Computed values

SmCrO3 in Pnma by BLYP → V/N 12 Å³ per atom [experimental value: SmCrO3 (Pm-3m): volume = 11.50 Å³/atom (diffraction)]
cubic BaSnO3 in Pm-3m by revPBE+D3 → c33 262 GPa, c44 91.9 GPa, c66 91.9 GPa
LiAlO2 in P41212 by rVV10 → V/N 11 Å³ per atom [experimental value: volume = 10.52 Å³/atom (diffraction)]
B1 PbTe by r2SCAN+rVV10 → vL 3.16 km s⁻¹, transverse sound speed cT 1.84 km s⁻¹, characteristic Debye temperature Θ 178 K [experimental value: longitudinal speed of sound = 2900 m/s (NaCl type), transverse speed of sound = 1610 m/s, or 1.61 km/s (300 K, ultrasonic pulse-echo), Debye temperature = 136 K (from elastic constants, ultrasonic wave velocity)]